rock-salt OSr
functional: r²SCAN+D3(BJ)-ATM
static permittivity: 16.5
expt.: static permittivity = 13.3 (273 K, dielectric measurement at 2 MHz)

NiAs-type NbS, uniaxial strain ∥ [1-100]: +1%
functional: HISS
lowest optical phonon at the zone centre (negative if imaginary): 158.4 cm⁻¹

rhombohedral BaBr6Na2Sn (space group R3)
functional: r²SCAN
volume: 34.4 Å³ per atom

monoclinic Cd3HgSeTe5Zn2 (space group Cm)
functional: PBEsol+D3(BJ)
remark: doubtful: it includes the strain energy of another functional's geometry
energy of mixing from Cd3HgZn2Te6 and Cd3HgZn2Se6 in the Cm structure: 6.988 meV/atom

delta-HfN, uniaxial strain ∥ [111]: +0.8%
functional: CHGNet 0.3.0 (machine-learned potential)
energy relative to the unstrained cell: 0.240 meV/atom
uniaxial stress, positive in tension: 0.925 GPa

orthorhombic K2PtSe2 (space group Immm), sheared by +0.75% between the [100] and [010] axes
functional: r²SCAN
mean distance to the nearest neighbour: 2.832 Å
shortest distance from K to its first shell of neighbours: 3.345 Å
longest distance from K to its first shell of neighbours: 4.280 Å

tetragonal PdSiSn2Sr (space group I4mm)
functional: HSE12s
remark: without LO-TO splitting
top optical phonon: 319 cm⁻¹

tetragonal In2N4ScY (space group I4/mmm), at 4 gigapascals
functional: r²SCAN
computed smallest direct gap: 0.716 eV

monoclinic S3Sn2Te (space group C2/m)
functional: rVV10
volume: 26.7 Å³ per atom

Sc2GaAlN4 (space group P2/m)
functional: PBEsol
hole mass (harmonic mean over directions): 0.585 m_e
shear modulus (Hill average): 133.7 GPa
Young's modulus (Hill average): 335.2 GPa
Poisson's ratio (Hill average): 0.254
longitudinal speed of sound in a polycrystal: 8.972 km/s

tetragonal CuPd3Zn2 (space group P4/mmm)
functional: LAK
energy of formation: -0.44 eV per atom

monoclinic Br3Cl2H3ILi3 (space group Cm)
functional: rSCAN
remark: doubtful: it includes the strain energy of another functional's geometry
energy of mixing from LiHClBr and LiHIBr in the Cm structure: 4.305 meV/atom